First-principles data

Formula, Space group, Case, Method, Volume [Å³ per atom], experiment
InAl₂NAs₂, "P3m1, No. 156", +1.5% (0001) biaxial strain, PET-OMAD-S (machine-learned potential), 20.5, -
InSnI3, C2/m, -, HSE, 43.7, -
Ta₂VMoGa₂, "P-4m2, No. 115", -, DFT-LDA, 15.1, -
cubic KTaO₃, -, uniaxially strained by -1% along [111], HSE, 12.6, "unstrained KTaO3 (Pm-3m): volume 12.69 Å³/atom (298 K, diffraction)"